DFT results

r²SCAN, from the optical spectrum predicts that rhombohedral AlFe3Tb2 in R-3m, rhombohedral has a plasma frequency of the conduction electrons of 1.87 eV. HSE06 predicts that half-Heusler PdSnTi in F-43m, cubic has a calculated minimum direct band gap of 1.64 eV. r²SCAN+rVV10 gives the (11-3) face of monoclinic double perovskite NbO6ScSr2 a surface energy σ of 1.6 J/m2. DD-r²SCANH with spin-orbit coupling predicts that spinel MgSc2Se4 in Fd-3m has a DD-r2SCANH minimum direct gap minus fundamental gap of 0.00 eV. r²SCAN+rVV10 gives tetragonal CaCd2HgSe4 in I-42m, tetragonal a theoretical density of 5.39 g/cc, an energy relative to competing phases of 116 meV/atom and an atomisation energy per atom of 2.95 eV atom⁻¹. r²SCANh predicts that rhombohedral O2RbTb in R-3m, rhombohedral has a volume per atom of 17 Å^3/atom. Boltzmann equation in r²SCAN predicts that orthorhombic BeCsSe3Tb in Cmcm, orthorhombic has a r2SCAN average phonon linewidth-to-frequency ratio at room temperature of 10.2 %. r²SCAN+rVV10 predicts that the (001) face of tetragonal Hg4MgTe5 in I-4m2, tetragonal (remark: may be polar) has a surface energy σ of 1.0 J/m2. r2SCAN predicts that rhombohedral La4N2O in R-3m, rhombohedral (remark: the magnetic order is undecided) has a magnetization M of 0.1 μB/atom. r²SCAN+rVV10 gives the (110) face of cubic BNb2Ru6 in Fm-3m, cubic an electron work function of 4.3 eV. r2SCAN gives the (100) face of orthorhombic La3NTe3 in Pnma, orthorhombic an ionization potential (IP) of 5.1 eV. r2SCAN predicts that orthorhombic MnPt5 in Cmmm, orthorhombic has a calculated band gap Eg of 0.0 eV. r2SCAN predicts that ZrTaC2 in R-3m has a volume per atom of 12 Å^3/atom. phonons alone in r²SCAN, at 300 K predicts that monoclinic CaLaN4 in C2, monoclinic has an electron mean free path λ at room temperature (r2SCAN, with any SOC correction) of 5.2 nm and a phonon contribution to the electrical resistivity at room temperature of 23.47 μΩ·cm. r²SCAN+rVV10 gives trigonal F6GeLiNa in P312, trigonal a rigidity modulus of 24 GPa and a tensile modulus of 61 GPa. HSE06 predicts that lanarkite-type MoO5Pb2 has a calculated band gap Eg of 4.1 eV. Experiment gives it a band gap of 4.25 eV (single crystal, optical absorption edge). the Boltzmann equation for a metal (on r²SCAN's electron-phonon coupling, with PBEsol's spin-orbit correction) predicts that Hf2BN in Cmcm has an electron mean free path λ at room temperature (r2SCAN, with any SOC correction) of 7.8 nm, a r2SCAN electron-phonon resistivity at room temperature, SOC-corrected where applicable of 26.39 μΩ·cm, a ρ(300 K) for 8 nm × 8 nm wire (r2SCAN, SOC-corrected where applicable) of 35.4 μΩ·cm, a τ_Drude (300 K, r2SCAN, SOC-corrected where applicable) of 10.7 fs, a resistivity along the most resistive direction divided by that along the least resistive (r²SCAN, any spin-orbit correction included) of 1.48 and a minimum over directions of the phonon-limited resistivity ρ at room temperature (r2SCAN, with SOC correction if any) of 20.73 μΩ·cm. r²SCAN+rVV10, with independent particles gives hexagonal CaRh6Sn4 in P-6m2, hexagonal a film extinction coefficient at 365 nm of 2.26 and a real part of the film's complex refractive index at 365 nm of 2.13. DD-RSH-CAM predicts that MgSc2O4 in Fd-3m has a calculated Eg^dir − Eg (DD-RSH-CAM) of 0.00 eV. PBEsol gives hexagonal Cd2La in P6/mmm, hexagonal a volume per atom of 25 Å^3/atom. fully quasi-harmonic phonons in HSE06 (with r²SCAN's k-mesh correction) gives orthorhombic PdScZn in Cmcm, orthorhombic a directionally averaged coefficient of linear thermal expansion at room temperature from HSE06 within the full quasiharmonic approximation of 12.9 ppm/°C. r2SCAN predicts that Mn3PdS6 in C2/m has a heat of formation of -0.6 eV atom⁻¹. r2SCAN gives the (011) face of orthorhombic Cs2S2 in Immm, orthorhombic a surface energy σ of 0.1 J/m2. r²SCAN+U gives gamma-Fe2O6W a heat of formation of -1.9 eV atom⁻¹. r2SCAN predicts that the (010) face of monoclinic Ag5Ga in C2/m, monoclinic has a surface energy σ of 1.0 J/m2. r2SCAN predicts that orthorhombic BaCr2O4 in Pmmn, orthorhombic has a largest atomic magnetic moment of 2.38 μB, a Js of 0.00 T and an E(lowest non-FM order) − E(FM) of -36 meV per magnetic atom. TASK predicts that tetragonal Lu2O6W in P4_2/mnm, tetragonal has a calculated band gap Eg of 3.7 eV. r2SCAN predicts that the (011) face of triclinic Fe13Pb2 in P-1, triclinic has a surface energy σ of 1.4 J/m2. G0W0@PBEsol predicts that CuAl2-type NiTa2 (start: PBEsol) has an excited-electron lifetime at 2 eV from one-shot GW on top of PBEsol of 5.0 fs, an electron λ_inel (2 eV, G₀W₀ on PBEsol) of 1.8 nm, a τh at 2 eV (G₀W₀, PBEsol starting point) of 5.1 fs, a hot-hole inelastic scattering length at 2 eV by G0W0 starting from PBEsol of 1.1 nm and an electron λ_inel (5 eV, G₀W₀ on PBEsol) of 0.5 nm. HSE06 gives X2-O5SiY2 in C2/c, monoclinic a calculated minimum direct band gap of 6.48 eV, a theoretical density of 4.41 g/cc and an energy relative to competing phases of -34 meV/atom. When it is measured, the optical gap is 6.69 eV (8 K) and the density is 4.44 g/cm³ (single crystal, X-ray density, X-ray diffraction). r2SCAN predicts that orthorhombic Au3Gd2In5 in Cmc2_1, orthorhombic has a volume per atom of 23 Å^3/atom. r2SCAN gives the (001) face of orthorhombic C4Er3Ru in Immm, orthorhombic a surface energy σ of 1.7 J/m2.